Calculated properties

- NbMo2Si6 (C222), -2% biaxial strain in the (001) plane: SevenNet-0 (machine-learned potential) (remark: without LO-TO splitting) highest-frequency Γ mode without LO–TO splitting 361 cm^-1
- hexagonal AuFeP2Sr2 (P-6m2): DFT (r2SCAN) (remark: not the ground state; doubtful; without LO-TO splitting) highest-frequency Γ mode without LO–TO splitting 260 cm^-1
- TaCoGe (P4/nmm), on the lattice of ZrCoGe: DFT (r2SCAN) (remark: without LO-TO splitting) highest-frequency Γ mode without LO–TO splitting 256 cm^-1
- trigonal Co2GaGe2 (P-3m1): HSEsol (remark: without LO-TO splitting) highest-frequency Γ mode without LO–TO splitting 325 cm^-1
- tetragonal GeSe5Zn4 (I4): PET-OMAD-S (machine-learned potential) (remark: without LO-TO splitting) highest-frequency Γ mode without LO–TO splitting 198 cm^-1
- Sb4AlNAs4 (I-4), +0.5% uniaxial strain along [110]: PET-OMAD-S (machine-learned potential) (remark: doubtful: the cells may differ in a second way, such as a distortion that only some of them made, so their differences needn't come from the stated change; without LO-TO splitting) highest-frequency Γ mode without LO–TO splitting 377 cm^-1
- trigonal AsIn6NP4 (P3m1), pressurized to 2 GPa: PET-OMat-S (machine-learned potential) (remark: without LO-TO splitting) highest-frequency Γ mode without LO–TO splitting 484 cm^-1
- trigonal SeSnZn (P3m1), lattice fixed to that of HgSnSe: hybrid DFT (HSE06) (remark: without LO-TO splitting) highest-frequency Γ mode without LO–TO splitting 144 cm^-1
- tetragonal indium orthotantalate (InTaO4) (I4_1/a): MACE-MPA-0+D3(BJ) (machine-learned potential) (remark: without LO-TO splitting) highest-frequency Γ mode without LO–TO splitting 766 cm^-1 [experimental value: InTaO4 (P2/c): highest zone-centre phonon = 829 cm⁻¹ (powder, Raman scattering)]
- orthorhombic LaOSe2Tl (Aem2): DFT (r2SCAN) (remark: without LO-TO splitting) highest-frequency Γ mode without LO–TO splitting 436 cm^-1
- Ga2AlB3N2As4 (Cm): PET-MAD-S 1.6 (machine-learned potential) (remark: without LO-TO splitting) highest-frequency Γ mode without LO–TO splitting 911 cm^-1
- MgCd2Zn4O7 (Cm), +1% biaxial strain in the (001) plane: DFT (r2SCAN) (remark: without LO-TO splitting) highest-frequency Γ mode without LO–TO splitting 559 cm^-1